Calculated properties

Crystal; Symmetry; Case; Functional; Result; experiment
Si: silicon with 1 Cu, 1 Si and 2 H added, in charge state +1, structure 6ae9c5; -; -; our DFT code (PBEsol); net change in energy since the start -0.77 eV; -
In₂O₂(CO₃); Cm; -; QSGW; minimum direct band gap (QSGW) 5.36 eV; -
CoTaTe₂; P2₁/c; compare: structure; LDA against the same structure; ΔE (LDA) relative to the lower-lying structure reported for this attempt 55 meV per atom; -
Ca4OF6; P42/nmc; -; r2SCAN; "ρ 3.05 g/cm^3; energy above the lowest-energy combination of other phases 26 meV per atom; cohesion energy 5.53 eV per atom"; -
Cu₄AuSc₅O₁₀; C2/m; -; HSE06; net spin moment 0.00 μ_B/atom; -
LiMgTa4O12; Cmmm; -; r2SCAN; V/N 11.5 Å³ per atom; -
Ba3Nb8O13; Cmmm; -; r2SCAN+rVV10; V/N 13.4 Å³ per atom; -
Cu3I2Br; Imm2; -; r2SCAN; "ρ 5.64 g/cm^3; energy above the lowest-energy combination of other phases 36 meV per atom; cohesion energy 2.82 eV per atom"; -
tin ejected from its site in the silicon lattice at a strain of +1.5%; -; -; VASP (LDA); "threshold displacement energy (TDE) 12.4 eV; threshold electron energy E_th for atomic displacement 463 keV; E_f(FP) 6.86 eV; relaxation volume of the defect pair -9.58 Å³"; -
SrRh₂; P6₃/mmc; -; r2SCAN; V/N 18.9 Å³ per atom; -
Th₂Al; I4/mcm; (112) face; PBE; surface energy per unit area 1.25 J/m^2; -
sodium hydroxide; Pnma; -; r2SCAN; V/N 9.9 Å³ per atom; NaOH (P21/m): volume 10.98 Å³/atom (diffraction)